Computed values

Formula	Space group	System	Functional	Remark	Result	lab value
OsTlF6	R-3	-	r2SCAN	-	average volume per atom 15.8 Å^3/atom	-
Zn2CuRh	Fm-3m	-	r2SCAN	-	total magnetic moment per atom 0.00 μB/atom	-
NbTiFeO6	P42nm	-	r2SCAN+U	-	maximum on-site magnetic moment 4.01 μ_B; saturation magnetisation μ_0M_s 0.00 T; energetic preference for ferromagnetism over the lowest-lying alternative ordering -7 meV per magnetic atom	-
PtCs2P2	Cmcm	-	HSE06	-	theoretical min. direct gap 1.90 eV	-
Nd2Te3	Pnma	-	HSEsol	-	average volume per atom 31.6 Å^3/atom	volume = 31.72 Å³/atom (153 K, diffraction)
CaO2	Pnma	-	r2SCAN	-	calculated density 3.20 g/cc; energy relative to competing phases 28 meV atom⁻¹; cohesion energy 4.72 eV atom⁻¹	CaO2 (I4/mmm): density = 3.23 g/cm³
KNbF6	Cmcm	-	PBE	-	average volume per atom 27.5 Å^3/atom	KNbF6 (P-4c2): volume = 16.85 Å³/atom (diffraction)
Li2PbI4	I4/mmm	-	r2SCAN+rVV10	-	heat of formation -1.04 eV atom⁻¹	-
NiCs2O4	Pnma	-	G0W0 with the Bethe-Salpeter equation (from r2SCAN)	-	lowest G₀W₀-BSE excitation energy at Q = 0 0.34 eV; binding energy E_b of the lowest singlet exciton (G₀W₀ bands) 2.38 eV	-
Ti2ZrN	C2221	-	r2SCAN	-	average volume per atom 15.3 Å^3/atom	-
orthorhombic Bi2Se3	-	-	r2SCAN+rVV10	-	average volume per atom 29.4 Å^3/atom	volume = 28.11 Å³/atom (diffraction)
Hf2BiNaO6	R3	-	G0W0 with spin-orbit coupling	-	theoretical energy band gap 4.41 eV	-
OsRb2O4	P-62m	-	r2SCAN	-	average volume per atom 17.8 Å^3/atom	-
NiNa2O2	Immm	nonmagnetic calculation	r2SCAN+rVV10	-	heat of formation -1.40 eV atom⁻¹	-
Os7Sc4Ge6	Im-3m	-	PBE	-	average volume per atom 16.1 Å^3/atom	-
Pt2CoFe3	P4/mmm	-	PBE	-	average volume per atom 13.2 Å^3/atom	-
CdGeO3 perovskite	-	-	r2SCAN	-	G 111 GPa; modulus of elasticity in tension 283 GPa	-
CaFeO4B	Pm	-	r2SCAN	-	heat of formation -2.52 eV atom⁻¹	-
VCs2S3	Cmcm	-	r2SCAN+rVV10	the magnetic order is undecided	maximum on-site magnetic moment 1.00 μ_B; saturation magnetisation μ_0M_s 0.07 T; energetic preference for ferromagnetism over the lowest-lying alternative ordering 0.0 meV per magnetic atom	-
Al(CO3)(OH)·H2O	Pc	-	HSE06	-	theoretical min. direct gap 7.11 eV; calculated density 2.31 g/cc; energy relative to competing phases 26 meV atom⁻¹	-
TaLi2CsS4	I-42m	-	r2SCAN	-	heat of formation -1.38 eV atom⁻¹	-
CsClO3	R3m	-	HSE06	-	heat of formation -0.70 eV atom⁻¹	formation enthalpy = -407 kJ/mol (hexagonal)
Ga2BaTe4	I422	-	r2SCAN	-	clamped-ion permittivity ε_∞ computed with the r2SCAN functional 7.73	-
CoAgCs2Br6	Fm-3m	-	r2SCAN+rVV10	-	theoretical energy band gap 0.00 eV	-
CoLa5Si2	Fmmm	-	r2SCAN	-	total magnetic moment per atom 0.00 μB/atom	-
OsCsO3	P63/mmc	-	r2SCAN	-	total magnetic moment per atom 0.00 μB/atom	-
double perovskite InLiK2F6	-	-	HSE06	-	total magnetic moment per atom 0.00 μB/atom	-
CsAs2F7	C2/m	-	r2SCAN	-	average volume per atom 18.9 Å^3/atom	-
ErB3O6	R3	-	PBE	-	B_0 164 GPa	-
Fe3KSiO7	P3	transition: Curie	r2SCAN+U fit to orders	-	mean-field T_C from exchange constants fitted to the energies of magnetic configurations 848 K; paramagnetic Curie temperature θ_p by total-energy mapping of magnetic orders -844 K; magnon bandwidth from energy mapping 134 meV; spin-wave stiffness D from energy mapping 288 meV Å²	-
TiMnLiO4	Imma	-	r2SCAN	-	average volume per atom 10.5 Å^3/atom	-
Hg2P2Se6	C2/c	-	r2SCAN	-	clamped-ion permittivity ε_∞ computed with the r2SCAN functional 6.96	-